First-principles data

Formula & Space group & Case & Theory & Remark & Result & lab value \\
\hline
Rb₄K₈Tl₄SeCl₁₅ & Cm & - & PBEsol & - & theoretical largest spacing between adjacent energy levels near the Fermi level 2.968 eV; theoretical ε(lowest unoccupied) − ε(highest occupied) 0.144 eV & - \\
Cd₃ZnS₂Te₂ & P3m1 & - & HSE06 & - & theoretical largest spacing between adjacent energy levels near the Fermi level 0.963 eV; theoretical ε(lowest unoccupied) − ε(highest occupied) 0.963 eV & - \\
Mg₂Zn₃Se₃Te₂ & Cm & - & GW (G0W0@r²SCAN) & - & theoretical largest spacing between adjacent energy levels near the Fermi level 2.652 eV; theoretical ε(lowest unoccupied) − ε(highest occupied) 2.652 eV & - \\
Al₄GaB₇P₁₂ & Cm & close dopant pair & HSE06 & - & theoretical largest spacing between adjacent energy levels near the Fermi level 0.987 eV; theoretical ε(lowest unoccupied) − ε(highest occupied) 0.987 eV & - \\
MgCdZn₂O₄ & I4̄ & - & HSE06 & - & theoretical largest spacing between adjacent energy levels near the Fermi level 2.482 eV; theoretical ε(lowest unoccupied) − ε(highest occupied) 2.482 eV & - \\
Ge₂N₂O & Cmc2₁ & Re_Ge, 12.5% Re-doped & B3LYP & - & theoretical largest spacing between adjacent energy levels near the Fermi level 2.088 eV; theoretical ε(lowest unoccupied) − ε(highest occupied) 2.066 eV; net magnetic moment of the simulation cell (spin only) 1 μB; maximum spin magnetic moment on a single atom 0.448 μB & - \\
Li5NBr2 & Immm & - & GW (G0W0@r²SCAN) & - & theoretical largest spacing between adjacent energy levels near the Fermi level 3.866 eV; theoretical ε(lowest unoccupied) − ε(highest occupied) 3.866 eV & - \\
β-Al₂TiO₅ & Cmcm & - & LDA+U & - & theoretical largest spacing between adjacent energy levels near the Fermi level 2.993 eV; theoretical ε(lowest unoccupied) − ε(highest occupied) 2.993 eV & - \\
Ta₂O₅ & Cmmm & Sc_Ta, 1 of 12 replaced & r²SCANh & doubtful: the moment doesn't fit the electron count, so bands are partly filled on this k-mesh & theoretical largest spacing between adjacent energy levels near the Fermi level 2.560 eV; theoretical ε(lowest unoccupied) − ε(highest occupied) 0.000 eV; net magnetic moment of the simulation cell (spin only) 1.25 μB; maximum spin magnetic moment on a single atom 0.519 μB & undoped Ta2O5 (Amm2): band gap = 4.0 eV (powder, diffuse reflectance) \\
tetragonal zircon BiVO4 & I41/amd & - & vdW-DF2 & - & theoretical largest spacing between adjacent energy levels near the Fermi level 2.682 eV; theoretical ε(lowest unoccupied) − ε(highest occupied) 2.682 eV & - \\
Cs₂AsBr₅ & I4mm & K_Cs, 1 of 8 replaced & DD-r²SCANH & - & theoretical largest spacing between adjacent energy levels near the Fermi level 4.691 eV; theoretical ε(lowest unoccupied) − ε(highest occupied) 4.691 eV & - \\
Sr3GeO & Pnma & Sn substituting for Ge, 1 in 8 & PBEsol+D3(BJ) & - & theoretical largest spacing between adjacent energy levels near the Fermi level 0.257 eV; theoretical ε(lowest unoccupied) − ε(highest occupied) 0.257 eV & - \\
AgTlSnF6 & P312 & neutral Ar interstitial, 27-atom cell & r²SCANh & - & theoretical largest spacing between adjacent energy levels near the Fermi level 4.172 eV; theoretical ε(lowest unoccupied) − ε(highest occupied) 4.172 eV & - \\
Sr₈AuAs₅ & I4̄ & Asᵢ⁰, periodic cell with 28 atoms & PBEsol & - & theoretical largest spacing between adjacent energy levels near the Fermi level 0.905 eV; theoretical ε(lowest unoccupied) − ε(highest occupied) 0.000 eV & - \\
LaAlWO₆ & P312 & Ce_La, 1 of 6 replaced & TM & - & theoretical largest spacing between adjacent energy levels near the Fermi level 3.106 eV; theoretical ε(lowest unoccupied) − ε(highest occupied) 0.000 eV & - \\
HgZn4S5 & I-4 & - & DD-PBE0 & - & theoretical largest spacing between adjacent energy levels near the Fermi level 2.639 eV; theoretical ε(lowest unoccupied) − ε(highest occupied) 2.639 eV & - \\